First-principles data

Calculations on TaV2C3 [P-6m2] with SevenNet-l3i5 (machine-learned potential) yield a formation energy of -0.3 eV per atom.
Calculations on tetragonal PbSr2O4 [I4/mmm, tetragonal] with vdW-DF3-opt2 yield a theoretical band gap of 1.4 eV. Experimentally, PbSr2O4 (orthorhombic Pbam) has a band gap of 1.75 eV (powder, 300 K, UV-Vis diffuse reflectance).
With HSE06, we obtain for orthorhombic NbAlSn2O6 [Pmm2, orthorhombic] a theoretical smallest direct gap of 2.151 eV.
With PBEsol, we obtain for triclinic Ca3SrN4H2 [P1, triclinic] a longitudinal speed of sound in a polycrystal of 5.496 km/s, a transverse speed of sound in a polycrystal of 3.080 km/s and an elastic Debye temperature of 412.7 K.
With rVV10, we obtain for trigonal VMoS2Se2 [P3m1, trigonal] (under 4 GPa) a volume of 18 Å³ per atom.
With PBEsol+SOC, we obtain for tetragonal Al6Co4NbTa [I4/mmm, tetragonal] (at the lattice parameters of TaNbRh4Al6) a magnetic moment of 0.1 μB per atom.
With HSE06, we obtain for NaZnSeH [R-3m] (-0.75% biaxial strain in the (11-20) plane) a theoretical band gap of 3.3 eV.
With r²SCAN, we obtain for orthorhombic CuBa2S3 [Immm, orthorhombic] a lowest optical phonon at the zone centre (negative if imaginary) of 62.93 cm⁻¹.
With r²SCAN, we obtain for rhombohedral GeSi8C [R3m, rhombohedral] a density of 2.787 g/cm³, a mean distance to the nearest neighbour of 2.225 Å, a lattice constant a of 3.728 Å, a lattice constant c of 45.93 Å and a mean distance from the Ge site to its 4 nearest neighbours of 2.343 Å.
Calculations on BiSbSSe2 [P3m1] with rVV10 yield a lowest optical phonon at the zone centre (negative if imaginary) of 42.17 cm⁻¹.
With r²SCAN, we obtain for LaAl2Si2 [P-3m1] (+3% biaxial strain in the (0001) plane, other dimensions held) a density of states within about 0.2 eV of the Fermi level of 0.365 states/eV per atom, an energy relative to the unstrained cell of 18.79 meV/atom and a mean in-plane stress, positive in tension of 4.312 GPa.
With LDA, we obtain for tetragonal ZnPt2Sc3 [P4/mmm, tetragonal] (remark: doubtful) a density of states within about 0.2 eV of the Fermi level of 0.574 states/eV per atom.